crystal & symmetry & method & result & measured \\
\hline
Fe$_2$Co$_2$RhIr$_3$ & P4/mmm, #123 & r2SCAN & volumetric mass density 14.13 g/cm³; formation energy ΔE$_{cp}$ relative to the most competing phases 71 meV per atom; cohesive energy 5.75 eV atom⁻¹; DOS(E$_F$) 0.41 per eV per atom & - \\
SrMnGe & P4/nmm, #129 & r2SCAN & shear modulus G 36 GPa; elastic modulus (E) 86 GPa & - \\
KCuTiS$_3$ & Cmcm, #63 & PBE & volumetric mass density 3.32 g/cm³; formation energy ΔE$_{cp}$ relative to the most competing phases 21 meV per atom; cohesive energy 4.25 eV atom⁻¹; DOS(E$_F$) 0.10 per eV per atom & - \\
Lu2TaNbO8 & P2 & r2SCAN & formation energy per atom -3.47 eV atom⁻¹ & - \\
PtI$_3$Cl & Cc, #9 & HSE06 & calculated band gap 1.23 eV & - \\
Ca$_3$RhO$_6$ & P2$_1$/c, #14 & r2SCAN & volumetric mass density 4.18 g/cm³; cohesive energy 5.11 eV atom⁻¹ & - \\
Ba$_2$FeTiO$_6$ & I4/mmm, #139 & PBE & calculated band gap 0.59 eV & - \\
Ba2P & P-3m1 & r2SCAN+rVV10 & net magnetization 0.00 μB per atom & - \\
Ruddlesden-Popper Ba$_2$ZrO$_4$ & I4/mmm, #139 & r2SCAN+rVV10 & atomic volume 16.8 A^3/atom & volume 17.16 Å³/atom (diffraction) \\
Ir$_5$In$_{12}$ & P4/mmm, #123 & r2SCAN & volumetric mass density 10.27 g/cm³; cohesive energy 4.04 eV atom⁻¹; DOS(E$_F$) 0.47 per eV per atom & - \\
CsCoMnF$_6$ & C2/m, #12 & r2SCAN+U & volumetric mass density 4.21 g/cm³ & - \\
Sr$_2$HgPb & Fm$\bar{3}$m, #225 & HSE06 & calculated band gap 0.31 eV & - \\